crystal & space group & measured & method & volume [Å³ per atom] \\
\hline
barium cobalt nitride Ba$_3$CoN$_3$ & P6$_3$/m & - & r²SCAN & 22.8 \\
delafossite AgTaN2 & R-3m & - & HSE & 13.4 \\
Sr2Ga2O5 & Pbca & - & HSE & 14.4 \\
calcium aluminum oxide CaAl$_2$O$_4$ & P2$_1$/m & CaAl2O4 (P21/c): volume = 12.73 Å³/atom (diffraction) & r²SCAN & 10.8 \\
Li2LaY2Ga & P4/mmm & - & r²SCAN & 25.9 \\
Ti3Nb2Fe4CuAs5 & I-4m2 & - & r²SCAN & 15.0 \\
strontium tungsten oxide Sr$_3$WO$_6$ & C2/c & - & r²SCAN+U & 14.3 \\
Ga2SbP & I-42d & - & r²SCAN & 24.1 \\